Simulation summary

## hcp Co (P63/mmc)
AM05 results
volume: 10 Å³/atom
expt.: volume = 11.07 Å³/atom (diffraction)

## PbSnO3 (R32)
MACE-MPA-0 (machine-learned potential) results
volume: 15 Å³/atom
expt.: PbSnO3 (Fd-3m): volume = 15.39 Å³/atom (diffraction)